CaYNi2Ge2 (P-3m1)
functional: DFT (PBEsol)
formation energy from the elements: -0.66 eV per atom

Ni31Ga (I4/mmm, no. 139)
functional: DFT (r2SCAN)
formation energy from the elements: -0.03 eV per atom

Ca8La8Co7Nb8VO48 (P1, no. 1)
functional: r²SCAN+U
formation energy from the elements: -3.07 eV per atom

Sc5Sb4Se (R-3m, no. 166)
functional: DFT (r2SCAN)
formation energy from the elements: -1.25 eV per atom

ErZnAsSe (P4/nmm, no. 129)
functional: DFT (r2SCAN)
formation energy from the elements: -1.18 eV per atom

Na2Pt3B (P4332, no. 212), non-spin-polarized
functional: DFT (r2SCAN)
formation energy from the elements: -0.35 eV per atom

L12 FePd3
functional: DFT (r2SCAN)
formation energy from the elements: -0.16 eV per atom
expt.: formation enthalpy -63.99 kJ/mol (high-temperature direct synthesis calorimetry)

Sr5SnNb36O96 (Pm, no. 6)
functional: DFT (r2SCAN)
formation energy from the elements: -2.94 eV per atom

SrPdTeO6 (P312, no. 149)
functional: DFT (r2SCAN)
formation energy from the elements: -1.52 eV per atom

KMo3Te3 (P63/m)
functional: DFT (r2SCAN)
formation energy from the elements: -0.59 eV per atom

BaGe7P12 (R-3, no. 148)
functional: r²SCAN+rVV10
formation energy from the elements: -0.23 eV per atom

Nb5Ga2Sn (Fmmm)
functional: DFT (r2SCAN)
formation energy from the elements: -0.36 eV per atom